Computed values

crystal & symmetry & system & theory & remark & atomic volume [Å³ per atom] & experiment \\
\hline
monoclinic Ag$_{2}$VPO$_{6}$ & C2/m & biaxial ε$_{∥}$ = -2%, (010) plane & MACE-MPA-0 (machine-learned potential) & - & 12.9 & unstrained Ag2VPO6 (C2/m): volume 12.33 Å³/atom (diffraction) \\
monoclinic MgBe$_{2}$SeS$_{2}$ & Cc & - & DFT-r2SCAN & - & 17.9 & - \\
Ti5Cu3 & P4/mmm & - & MACE-MPA-0 (machine-learned potential) & - & 15.2 & - \\
ZnPbSn2P3Sb & P1 & - & PET-OMAD-S (machine-learned potential) & - & 26.6 & - \\
Ti3Pt & Pm-3n & -1% biaxial strain in the (111) plane & DFT-HSE06 & - & 15.6 & unstrained Ti3Pt (Pm-3n): volume 15.91 Å³/atom (diffraction) \\
rhombohedral In$_{3}$Al$_{2}$As$_{3}$Sb$_{2}$ & R3m & biaxial ε$_{∥}$ = +3%, (10$\bar{1}$0) plane & DFT-r2SCAN & - & 29.9 & - \\
monoclinic Ir$_{2}$SbAsSe$_{2}$ & P2$_{1}$ & - & DFT-PBEsol & - & 18.6 & - \\
gamma TiAl & - & - & DFT-r2SCAN & - & 16.1 & - \\
trigonal CaZrP$_{2}$O$_{8}$ & P$\bar{3}$m1 & - & DFT (LDA) & - & 12.6 & - \\
monoclinic Ag$_{2}$Cd$_{2}$I$_{3}$Cl$_{3}$ & Cm & - & PET-OMAD-S (machine-learned potential) & - & 29.1 & - \\
half-Heusler NbFeBi & F$\bar{4}$3m & - & DFT-PBEsol & - & 18.1 & - \\
orthorhombic BeZn$_{2}$S$_{3}$ & Imm2 & 9 GPa & DFT-r2SCAN & - & 16.2 & - \\
NaCdI3 & C2/m & - & HSE06+D3(BJ) & - & 34.1 & - \\
monoclinic Mg$_{6}$IrRh$_{2}$Cu$_{3}$ & C2/m & 12 GPa & PET-OMAD-S (machine-learned potential) & - & 13.4 & - \\
La3LuCo4Si4 & I4mm & - & DFT-PBEsol & doubtful: it relaxed to a cell whose proportions differ from the given one's by over 8% & 18.3 & - \\
orthorhombic MgZrZnSn & Pmmm & - & SOGGA & - & 19.0 & - \\
trigonal SrSn$_{2}$Ge$_{2}$ & P$\bar{3}$m1 & - & DFT-PBEsol & - & 27.1 & - \\
Ba2SrSeO6 & Fm-3m & - & AM05 & - & 14.8 & - \\
rhombohedral PtS$_{2}$ & R$\bar{3}$m & biaxial ε$_{∥}$ = -1.2%, (0001) plane & r2SCAN+D3(BJ) & - & 19.0 & unstrained PtS2 (P-3m1): volume 18.26 Å³/atom (diffraction) \\
rhombohedral MnCo$_{3}$ & R$\bar{3}$m & - & HISS & - & 13.1 & - \\
orthorhombic MgZn$_{3}$S$_{3}$Te & Amm2 & - & PET-MAD-S 1.6 (machine-learned potential) & - & 22.5 & - \\
tetragonal CuGaSiSe$_{4}$ & I$\bar{4}$ & - & PET-MAD-S 1.6 (machine-learned potential) & - & 23.3 & - \\
hexagonal NbTiGe & P$\bar{6}$2m & - & DFT-r2SCAN & - & 16.4 & - \\
spinel Zn$_{2}$SiO$_{4}$ & - & - & DFT-r2SCAN & - & 9.6 & Zn2SiO4 (R-3): volume 12.52 Å³/atom (diffraction) \\